Simulation summary

r2SCAN meta-GGA run on Mn2RuPtP2 (Pmn21) (remark: doubtful: it includes the strain energy of another functional's geometry) finished: ΔE_f = -0.58 eV per atom
r2SCAN meta-GGA run on BaCu3Mn4O12 (Im-3) finished: net magnetic moment μ = 0.75 μB/atom
DFT-LDA run on InGaAl2N4 (P-42m), +4.5% biaxial strain parallel to (100) finished: mean atomic volume = 11.9 A^3/atom
GGA-PBE run on titanium nitride (TiN), -4.5% biaxial strain parallel to (001) (remark: without LO-TO splitting) finished: highest-frequency Γ mode without LO–TO splitting = 652 1/cm
optB88-vdW run on lithium indium telluride (LiInTe2) (R3m), +2% biaxial strain parallel to (0001) (remark: doubtful: it includes the strain energy of another functional's geometry) finished: elastic strain energy = -1.386 meV/atom
r2SCAN meta-GGA run on SnSiO4 (F-43m) finished: mean atomic volume = 22.2 A^3/atom
MACE-MPA-0 (machine-learned potential) run on Ga3Al2Sb2As3 (R3m) finished: incompressibility = 55 GPa
revPBE run on manganese telluride (MnTe) (P63/mmc), at a pressure of 6 GPa finished: net magnetic moment μ = 0.00 μB/atom
GGA-PBE run on beta1-NiZn, +1% biaxial strain parallel to (001) (remark: without LO-TO splitting) finished: highest-frequency Γ mode without LO–TO splitting = 246 1/cm
optB86b-vdW run on cubic calcium titanate finished: ΔE_f = -3.35 eV per atom; vs measured: CaTiO3 (Pnma): formation enthalpy -1661 kJ/mol, or -3.442 eV/atom (298 K, Kubaschewski's thermochemical tables)
SevenNet-l3i5 (machine-learned potential) run on NdNi3C (Pm-3m) finished: ΔE_f = -0.09 eV per atom
GGA-PBEsol run on Rb4HgP2 (R-3m) (remark: doubtful) finished: orientationally averaged electronic relative permittivity ε_r,∞ = 5.057, static refractive index n(0) averaged over directions = 2.249